SrMnBi2 (I4/mmm): calculated and measured properties

### Volume
| source | value | notes |
|---|---|---|
| DFT (PBE) | 30.28 Å³/atom | calculated |
| r2SCAN+rVV10 | 29.9 Å³/atom | calculated |
| r2SCAN meta-GGA | 30.62 Å³/atom | calculated |
| experiment | 30.32 Å³/atom | diffraction |